Calculated properties

At the PET-MAD-S 1.6 (machine-learned potential) level, lanthanum copper oxysulfide (P-6m2) shows a volume of 20 Å^3/atom. In experiments on LaCuOS (P4/nmm), the volume is 17.00 Å³/atom (diffraction).
At the MACE-MPA-0 (machine-learned potential) level, the point defect S_N in gallium nitride (-0.75% (0001) epitaxial strain, dopant fraction 1/18) shows an energy of substitution of 2.0 eV.
According to vdW-DF-cx, gold(I) bromide (P4_2/ncm) has a computed band gap of 1.4 eV.
At the DFT (PBEsol) level, B11 TiAg (P4/nmm) shows a cell parameter a of 2.872 Å and a cell parameter along the c axis of 8.040 Å. Experimentally, it has a = 2.903 Å.
At the DFT (PBE) level, Ga substituting for Mg (site 2 of 2) in Mg2B2O5 (P-1) (12.5% Ga) (remark: doubtful) shows a max. atomic spin moment ms of 0.418 μB.
According to DFT (PBEsol), Ge substituting for Ga in MnGa4 (R-3m) (1 in 24) has an average DOS within approximately ±0.4 eV of the Fermi level of 0.396 states/eV per atom, a cell spin magnetic moment of 0.000 μB and a max. atomic spin moment ms of 1.177 μB.
According to r²SCAN+rVV10, P substituting for S in O3-type NaCrS2 (R-3m) (1 in 14) (remark: doubtful: it includes the strain energy of another functional's geometry) has an energy of substitution of 2.6 eV.
At the PBE0 level, Na2SeO4 (Fddd) shows a computed band gap of 6.4 eV.
At the DFT (PBE) level, Au4Pb2P3Sb (Cm) shows an average DOS within approximately ±0.4 eV of the Fermi level of 0.368 states/eV per atom.
According to DFT (PBE), the (100) surface of Mo2AsP (Pmn21) (9.9 Å film) has a work function of 4.4 eV.
According to DFT-LDA, Cd3S2Se (P-3m1) (remark: doubtful: the average over energy may be far from the value at the Fermi level itself, and can even change the other way) has an average DOS within approximately ±0.4 eV of the Fermi level of 0.242 states/eV per atom.
At the MACE-MPA-0 (machine-learned potential) level, the point defect Si_Ga in In2GaAlN4 (I-4) (1 of 4 replaced) shows an energy of substitution of -1.6 eV.
At the PET-OMat-S (machine-learned potential) level, a (010)-oriented surface of SnSiO4 (Cmmm) (12.9 Å thick film) shows a surface energy σ of 1.1 J/m².
According to DFT (PBEsol), a 2D sheet of NbSTe has a work function of 5.1 eV.
At the DFT (PBE) level, LaYScAlO6 (R3) shows an ε(0) of 27.
At the r2SCAN meta-GGA level, Cs2LiInCl6 (R-3m) shows a volume of 28 Å^3/atom. In the lab, it shows a volume of 28.02 Å³/atom (diffraction).
At the DFT (PBEsol) level, the point defect V_S× (next to 1 As, 2 Cu and 1 Pt) in PtCuAsS2 (Cmc2_1) (periodic cell with 30 atoms) (remark: doubtful: the average over energy may be far from the value at the Fermi level itself, and can even change the other way) shows an average DOS within approximately ±0.4 eV of the Fermi level of 0.257 states/eV per atom.
According to HSE06 hybrid DFT, InGa3N4 (P3m1) has a computed width of the largest electronic gap close to EF of 1.891 eV and a computed energy of the lowest unoccupied state relative to the highest occupied state of 1.891 eV. In experiments on In0.25Ga0.75N (alloy, wurtzite, P63mc), the band gap is 2.71 eV (film, spectroscopic ellipsometry).
At the PET-MAD-S 1.6 (machine-learned potential) level, the point defect Mo_Hf× in Hf2NbMoN4 (P-6m2) (32-site supercell, all Δμ = 0 relative to the elemental phases) shows a formation energy of 2.8 eV.
At the DFT (PBE) level, P substituting for As in Cu4SbAs (P4mm) (under +2.25% of biaxial strain in the (001) plane, 1 in 4) shows an average DOS within approximately ±0.4 eV of the Fermi level of 0.327 states/eV per atom.
At the r2SCAN meta-GGA level, gamma-germanium nitride (Fd-3m) shows a formation enthalpy of -0.1 eV/atom. Measurements on Ge3N4 (phase not stated) find a formation enthalpy of -15.1 kcal/mol (298 K).
According to r2SCAN meta-GGA, the point defect Cd_Sc (site 2 of 3) in ScYN2 (P3m1) (1 of 9 replaced) (remark: doubtful: it includes the strain energy of another functional's geometry) has an energy of substitution of 6.2 eV.
At the DFT (PBEsol) level, CuTiO2 (R-3m) shows a formation enthalpy of -2.0 eV/atom.
According to revPBE, a (010)-oriented surface of tantalum pentoxide (Cmmm) (19.7 Å thick film) has a computed Eg^dir of 1.861 eV. In experiments on bulk Ta2O5 (Amm2), the band gap is 4.0 eV (powder, diffuse reflectance).
At the r2SCAN meta-GGA level, the point defect Mo_Fe× in MoFe3 (P6_3/mmc) (24-atom simulation cell, Mo-rich chemical potentials) (remark: doubtful: it includes the strain energy of another functional's geometry) shows a formation energy of 1.9 eV.
At the rev-vdW-DF2 level, a 2D sheet of GeSb2Se2Te2 (R3m) (2-layer slab) (remark: doubtful: the gap is so narrow that the bands may be crossed or inverted) shows a computed Eg^dir of 0.072 eV.
According to r2SCAN meta-GGA, a (11-20)-oriented surface of Ti3NbCN3 (R3m) (6.0 Å thick film) has an average DOS within approximately ±0.2 eV of the Fermi level of 0.460 states/eV per atom.
At the MACE-MPA-0 (machine-learned potential) level, a (100)-oriented surface of theta-alumina (5.8 Å thick film) shows a surface energy σ of 0.6 J/m². Experiment gives Al2O3 (phase not stated) a mean surface energy of 0.905 J/m² (face).
According to PET-OMat-S (machine-learned potential), InGa3Al2P6 (P3m1) has a shear modulus (VRH average) of 43.33 GPa, an aggregate Young's modulus Y (VRH) of 108.7 GPa, an elastic constant C11 of 134.9 GPa, an elastic constant C12 of 49.01 GPa, an elastic constant C13 of 34.07 GPa and an elastic constant C33 of 160.6 GPa.
At the DFT (PBEsol) level, Hf3TiN4 (Cmmm) shows an average DOS within approximately ±0.4 eV of the Fermi level of 0.365 states/eV per atom.
At the SevenNet-0 (machine-learned potential) level, a (111)-oriented surface of PdMg3 (Pm-3m) (9.6 Å thick film) shows a surface energy σ of 0.7 J/m².
At the DFT (PBEsol) level, Lu2AgCuS4 (Pm) shows a cell parameter a of 6.175 Å, a unit-cell parameter b of 3.864 Å, a cell parameter along the c axis of 6.715 Å, a D_calc of 6.732 g/cm3, an avg. NN distance rNN of 2.406 Å and an average bond length from Cu to its 4 closest atoms of 2.318 Å.